| Compound | Space group | System | Functional | Remark | Result | experiment |
|---|---|---|---|---|---|---|
| TiPdSi2 (100) surface | #31 | film thickness 3.9 Å | WC | - | density of states within about 0.2 eV of the Fermi level 0.675 states/eV per atom | - |
| HfZr2SnO8 | #2 | - | DFT (PBEsol) | - | volume 12.5 Å³ per atom | - |
| ZrTiN2 | #6 | hafnium replacing titanium (site 1 of 3), on 1 of 6 sublattice sites | DFT (r2SCAN) | - | density of states within about 0.4 eV of the Fermi level 0.397 states/eV per atom | - |
| GeSi3O8 (001) surface | #71 | film thickness 9.1 Å | DFT (LDA) | doubtful: it includes the strain energy of another functional's geometry | surface energy 1.56 J/m² | - |
| magnesium sulfide (MgS) | - | film, in (001) orientation,, thickness ≈ 10 Å, Ca substituted for the outermost Mg | DFT (r2SCAN) | - | electron affinity 1.69 eV | - |
| InGa3O6 | #146 | - | DFT (LDA) | doubtful: it includes the strain energy of another functional's geometry | energy of formation -2.07 eV per atom | - |
| AlGaN2 | P-4m2 | (100) surface, 7.9 Å film | DFT (r2SCAN) | - | ionization potential 5.69 eV | - |
| PdGa5 | I4/mcm | neutral N interstitial, 24-atom cell | RPBE | doubtful | density of states within about 0.4 eV of the Fermi level 0.260 states/eV per atom | - |
| TiNb3Mo2C3 | #156 | vanadium replacing titanium, on 1 of 4 sublattice sites | LAK | doubtful: it includes the strain energy of another functional's geometry | substitution energy 0.38 eV | - |
| BaCd2P2 (10-11) surface | #164 | film thickness 10.3 Å | PBE0@PBE | - | ionization potential 4.35 eV | - |
| WVC2 | Pmm2 | - | DFT (PBE) | - | bulk modulus 323 GPa | - |
| MgCu3 | #166 | - | DFT (PBEsol) | - | density of states within about 0.2 eV of the Fermi level 0.297 states/eV per atom; mean Fermi velocity 9.895 10⁵ m/s | - |
| NaLaHfZrO6 | #8 | - | DFT (LDA) | doubtful: it includes the strain energy of another functional's geometry | energy of formation -3.57 eV per atom | - |
| Hf2SiGeTe8 | Cm | - | rev-vdW-DF2 | - | energy of formation -0.44 eV per atom | - |
| AuAgI2 (11-20) surface | #160 | film thickness 9.1 Å | revPBE | doubtful: it includes the strain energy of another functional's geometry | surface energy -0.12 J/m² | - |
| SnSi2Ge3 (100) surface | #31 | film thickness: 8.2 Å, termination: H | HSE06@PBE | - | computed smallest direct gap 1.883 eV | - |
| AlBN2 | - | film, in (11-20) orientation,, ≈7-Å-thick layer, film plane {110} in the underlying cubic frame, outermost Al exchanged for As | HSE03 | - | computed band gap 3.09 eV | - |
| Na3BiO4 | #13 | - | DFT (PBE) | doubtful | mean electronic relative permittivity 4.163; long-wavelength refractive index (mean over directions) 2.040 | - |
| Sc2GaAlO6 | #146 | neutral aluminum vacancy, 40-atom supercell, referenced to the pure elements | DFT (PBEsol) | doubtful: it includes the strain energy of another functional's geometry | defect formation energy 12.21 eV | - |
| YAl2Sc4N7 | #12 | - | PET-OMAD-S (machine-learned potential) | - | volume 10.9 Å³ per atom | - |
| Au4Ag | - | film, in (001) orientation,, ≈7-Å-thick layer, film plane {110} in the underlying cubic frame, outermost Au exchanged for Li | DFT (PBE) | - | mean distance to the nearest neighbour 2.674 Å; height between the outermost atoms 5.258 Å; distance from a replaced site to the nearest atom of the rest of the film 2.629 Å | - |
| SnSeTe | P3m1 | (11-20) surface, 8.3 Å film | DFT (r2SCAN) | - | work function 4.92 eV | - |
| W2GeSi3 (010) surface | #38 | film thickness 4.6 Å | DFT (PBE) | - | work function 4.63 eV | - |
| tribarium silicate (Ba3SiO5) | #140 | - | rigid-ion Morse (force field) | - | volume 17.0 Å³ per atom | volume = 16.62 Å³/atom (diffraction) |
| Nb6AlSiC4 | #187 | chlorine replacing carbon (site 2 of 2), on 1 of 16 sublattice sites | DFT (r2SCAN) | - | substitution energy 2.78 eV | - |
| titanium (Ti) | #225 | (110) slab, film thickness 7.2 Å | PW91 | doubtful: it includes the strain energy of another functional's geometry | surface energy 1.83 J/m² | Ti (P63/mmc): mean surface energy = 1.7 J/m² |
| hexagonal antiperovskite BiBa3N | - | - | HSEsol | - | computed widest gap near the Fermi level 1.369 eV; computed gap between filled and empty levels 1.369 eV | - |
| TaNb2VO8 | #2 | - | DFT (r2SCAN) | doubtful: it includes the strain energy of another functional's geometry | energy of mixing from TaNb3O8 and TaV3O8 in the C2/m structure -58.40 meV/atom | - |
| TlBiSeTe (11-20) surface | #160 | film thickness 8.7 Å | DFT (PBEsol) | - | ionization potential 4.57 eV | - |
| Hf2ZrS6 | #12 | freestanding sheet, 1L nanosheet | DFT (LDA) | - | cleavage energy 0.26 J/m² | - |
| Al5InPAs5 | Pm | - | SCAN | doubtful: it includes the strain energy of another functional's geometry | energy of mixing from In6PAs5 and Al6PAs5 in the Pm structure 11.93 meV/atom | - |
| WC-type tantalum carbide (11-20) surface | - | film thickness 10.6 Å | RPBE | doubtful: it includes the strain energy of another functional's geometry | surface energy 2.57 J/m² | TaC (phase not stated): mean surface energy = 1.29 J/m² (1373 K) |